{"compound": "Al3SbBr6", "space_group": "P21", "method": "DFT-r2SCAN", "B0 [GPa]": 7}
{"compound": "CrMnPt2", "space_group": "P4/mmm", "method": "DFT-r2SCAN", "B0 [GPa]": 189}
{"compound": "KNaCdTe2", "space_group": "Pnma", "method": "r2SCAN+rVV10", "B0 [GPa]": 22}
{"compound": "BaPdTe2", "space_group": "Cmcm", "method": "DFT-r2SCAN", "B0 [GPa]": 30}
{"compound": "BaSrSc6Ti2Os6Sb2", "space_group": "Pmm2", "method": "DFT-r2SCAN", "B0 [GPa]": 74}
{"compound": "ScGe4Te2", "space_group": "R-3m", "method": "DFT-r2SCAN", "B0 [GPa]": 51}
{"compound": "CsMn2Se3", "space_group": "Cmcm", "method": "r2SCAN+rVV10", "B0 [GPa]": 21}
{"compound": "Cr2Ti2O7", "space_group": "P21/c", "method": "r2SCAN+U", "B0 [GPa]": 211}
{"compound": "CdHfO3", "space_group": "R-3", "method": "DFT-r2SCAN", "B0 [GPa]": 156}
{"compound": "CoNi5", "space_group": "P4/mmm", "method": "DFT-r2SCAN", "B0 [GPa]": 223}
{"compound": "Cd4ZnBe3S8", "space_group": "P-4", "method": "r2SCAN+rVV10", "B0 [GPa]": 77}
{"compound": "Cu3Cr2IrO6", "space_group": "C2/m", "method": "r2SCAN+U", "B0 [GPa]": 177}
{"compound": "Sc3Ti2Pt3", "space_group": "P63/mcm", "method": "DFT-r2SCAN", "B0 [GPa]": 126}
{"compound": "LaReO4(CO3)", "space_group": "P21/c", "method": "r2SCAN+rVV10", "B0 [GPa]": 41}
{"compound": "ThCo", "space_group": "R-3m", "method": "r2SCAN+rVV10", "B0 [GPa]": 48}
{"compound": "BaV2O6", "space_group": "Pbcn", "method": "DFT-r2SCAN", "B0 [GPa]": 38, "measured": "BaV2O6 (C222): bulk modulus = 50 GPa (powder X-ray diffraction in a diamond anvil cell below 4 GPa)"}
{"compound": "In14Ge6TeS28", "space_group": "P-1", "method": "DFT-r2SCAN", "B0 [GPa]": 34}
{"compound": "Hf9N8Te8", "space_group": "Pmm2", "method": "DFT-r2SCAN", "B0 [GPa]": 44}
{"compound": "PtGaAl", "space_group": "F-43m", "method": "DFT-r2SCAN", "B0 [GPa]": 142}
{"compound": "LiMnAl2", "space_group": "P4/mmm", "method": "DFT-r2SCAN", "B0 [GPa]": 53}
{"compound": "Li4NiSn4O12", "space_group": "Pc", "method": "DFT-r2SCAN", "B0 [GPa]": 107}
{"compound": "Mg10V2O13", "space_group": "P-1", "method": "DFT-r2SCAN", "B0 [GPa]": 162}
{"compound": "ZnMoTeO6", "space_group": "P21212", "method": "DFT-r2SCAN", "B0 [GPa]": 58}
{"compound": "LiMg2AlTe4", "space_group": "I-4", "method": "DFT-r2SCAN", "B0 [GPa]": 34}